Simulation summary

When CaSn2S3 (#139) is calculated with PET-OMAD-S (machine-learned potential), the G_VRH is 25.19 GPa, the Hill Young's modulus EH is 66.08 GPa, the stiffness matrix element C11 is 96.98 GPa, the stiffness matrix element C12 is 61.45 GPa, the stiffness matrix element C13 is 17.16 GPa and the stiffness matrix element C33 is 140.0 GPa.

We ran vdW-DF3-opt1 on BaPbNCl (#25) (at 4.5 GPa) and found that its electronic density of states near the Fermi level (within about 0.2 eV) is 0.229 states/eV per atom and its Fermi velocity averaged over the Fermi surface is 4.632 10⁵ m/s.

We ran HSE on Pt3PdCo4 (#99) (no spin) and found that its electronic density of states near the Fermi level (within about 0.2 eV) is 0.744 states/eV per atom.

We ran rMS-RPBEl on Hf2Mg2C (#166) and found that its calculated VBM–CBM gap is 0.0 eV.

When SrBiFeZrO6 (#146) is calculated with PET-OMat-S (machine-learned potential) (remark: not the ground state), the G_VRH is 59.16 GPa, the Hill Young's modulus EH is 152.1 GPa, the stiffness matrix element C11 is 226.7 GPa, the stiffness matrix element C12 is 109.2 GPa, the stiffness matrix element C13 is 61.98 GPa and the stiffness matrix element C33 is 168.7 GPa.

We ran PBEsol+DMFT on Co3CuNi4 (#123) (on the lattice of Co3CuAl4) and found that its largest persistent d-electron local moment in the paramagnet is 1.691 Bohr magnetons and its largest instantaneous d-shell magnetic moment is 1.895 Bohr magnetons.

We ran r²SCAN on Sr2AuAl (#160) (on the lattice of Sr2RhAl) and found that its electronic density of states near the Fermi level (within about 0.2 eV) is 0.950 states/eV per atom and its Fermi velocity averaged over the Fermi surface is 3.644 10⁵ m/s.

When Cs2PbZn2S4 (#12) (+1.6% biaxial strain in the (001) plane, other dimensions held) is calculated with GGA-PBEsol, the effective mass of electrons is 0.48 mₑ.

When CrPt (#123) is calculated with GGA-PBEsol, the magnetic moment per atom is 0.0 μB per atom.

In the lab, unstrained Cu2As2O7 (C2/c) shows a volume of 12.40 Å³/atom (293 K, diffraction). We ran r²SCAN on beta-Cu2As2O7 (-0.8% uniaxial strain along [001]) and found that its volume is 12 Å^3/atom.

When MnSn6 (#63) (at 4 GPa) is calculated with SevenNet-l3i5 (machine-learned potential), the volume is 23 Å^3/atom.

When AgCuZnGeTe4 (#82) (-1% biaxial strain in the (001) plane) is calculated with SOGGA, the calculated VBM–CBM gap is 0.0 eV.

We ran GGA-PBEsol on BaTaP2 (#166) and found that its bulk modulus K is 93 GPa.

When Zr2C (#164) is calculated with PET-MAD-S 1.6 (machine-learned potential), the volume is 18 Å^3/atom.

We ran GGA-PBEsol on CaInSn (#194) (at 1.5 GPa) and found that its electronic density of states near the Fermi level (within about 0.2 eV) is 0.337 states/eV per atom.

When ZrPd6Bi (#123) is calculated with rev-vdW-DF2, the volume is 17 Å^3/atom.